Compound & Symmetry & Case & Method & Remark & Result & measured \\
\hline
intermetallic HfPd$_{2}$Cu & I4/mmm, no. 139 & - & rVV10 & - & formation energy from the elements -0.62 eV atom⁻¹ & - \\
BiBaO$_{2}$I & I4mm, no. 107 & - & DFT-PBEsol & without LO-TO splitting & ω$_{max}$(Γ) 392 cm⁻¹ & - \\
copper cadmium indium selenide (CuCd$_{2}$InSe$_{4}$) & Cm, no. 8 & - & SevenNet-0 (machine-learned potential) & without LO-TO splitting & ω$_{max}$(Γ) 183 cm⁻¹ & - \\
rhombohedral BiBaO$_{3}$ & - & +2.25% shear deformation between [1-100] and [0001] & v2-sregTM & doubtful: the cells may differ in a second way, such as a distortion that only some of them made, so their differences needn't come from the stated change & calculated electronic band gap 0.27 eV & - \\
intermetallic Hf$_{3}$Nb$_{3}$Au$_{2}$ & R32, no. 155 & - & hybrid DFT (HSE06) & - & formation energy from the elements -0.23 eV atom⁻¹ & - \\
intermetallic Ti$_{2}$Tl & I4/mmm, no. 139 & - & HISS & - & density of states within about 0.2 eV of the Fermi energy 0.575 states/eV per atom; avg. Fermi velocity v$_{F}$ 3.843 10⁵ m/s & - \\
intermetallic BaCuGa & P-6m2, no. 187 & - & hybrid DFT (HSE06) & - & atomic volume 27.4 A^3/atom & - \\
lanthanum cobalt aluminum germanide (LaCoAl$_{4}$Ge$_{2}$) & R-3m, no. 166 & - & DFT-PBEsol & - & C33 156.4 GPa; C44 54.40 GPa; ν$_{H}$ 0.268; polycrystalline longitudinal sound velocity 5.639 km s⁻¹; transverse elastic wave velocity in the polycrystal 3.172 km s⁻¹; Debye characteristic temperature from elastic data 393.3 K & - \\
Ce$_{2}$N$_{2}$Se & P-3m1, no. 164 & (0001) plane strained biaxially by -3% & DFT-PBEsol & - & E$_{strain}$ 27.07 meV/atom; average in-plane normal stress (+ tensile, − compressive) -8.216 GPa & - \\
intermetallic TiNbVW & F-43m, no. 216 & (001) plane strained biaxially by -1.5% & DFT (r2SCAN) & without LO-TO splitting & ω$_{max}$(Γ) 246 cm⁻¹ & - \\
intermetallic Y$_{3}$RuNi$_{2}$ & P4/mmm, no. 123 & - & MACE-MPA-0 (machine-learned potential) & - & atomic volume 19.7 A^3/atom & - \\
CdZn$_{5}$S$_{4}$Te$_{2}$ & Cm, no. 8 & - & Stillinger-Weber (force field) & - & bulk modulus 80 GPa & - \\
intermetallic AuSn$_{2}$In & P4/mmm, no. 123 & - & DFT (LDA) & - & formation energy from the elements 0.02 eV atom⁻¹ & - \\
intermetallic YNiRh & P-6m2, no. 187 & - & hybrid DFT (HSE06) & - & calculated electronic band gap 0.00 eV & - \\
Zr2O & P42/mnm & - & OFR2 & doubtful: it includes the strain energy of another functional's geometry & formation energy from the elements -1.87 eV atom⁻¹ & - \\
hafnium vanadium platinum sulfide (HfVPtS$_{6}$) & P3m1, no. 156 & same cell size and shape as HfNbPtS$_{6}$ & DFT (LDA) & - & net magnetic moment μ 0.11 Bohr magnetons per atom & - \\
manganese mercury telluride (Mn$_{3}$HgTe$_{4}$) & Pm, no. 6 & - & HSE03 & not the ground state & calculated electronic band gap 0.89 eV & - \\
intermetallic ZrPdNiSn & F-43m, no. 216 & - & hybrid DFT (HSE06) & without LO-TO splitting & ω$_{max}$(Γ) 178 cm⁻¹ & - \\
LuLaS$_{2}$F$_{2}$ & C2/m, no. 12 & - & DFT-PBEsol & - & atomic volume 17.3 A^3/atom & - \\
Ti$_{3}$BC$_{3}$ & P4/mmm, no. 123 & - & hybrid DFT (HSE06) & - & C33 627.0 GPa; C44 152.2 GPa; ν$_{H}$ 0.203; polycrystalline longitudinal sound velocity 10.19 km s⁻¹; transverse elastic wave velocity in the polycrystal 6.222 km s⁻¹; Debye characteristic temperature from elastic data 957.0 K & - \\
tantalum germanide (TaGe$_{2}$) & P6$_{2}$22, no. 180 & - & DFT-PBEsol & - & atomic volume 15.8 A^3/atom & volume 15.79 Å³/atom (diffraction) \\
CoK$_{2}$F$_{2}$Br$_{2}$ & C2/m, no. 12 & - & TASK & - & maximum local spin moment 2.719 μ_B & - \\
intermetallic Rh$_{3}$Ga & P6$_{3}$/mmc, no. 194 & - & hybrid DFT (HSE06) & - & formation energy from the elements -0.44 eV atom⁻¹ & - \\
TaAg$_{3}$Se$_{2}$Te$_{2}$ & Cmm2, no. 35 & - & DFT-PBEsol & - & formation energy from the elements -0.28 eV atom⁻¹ & - \\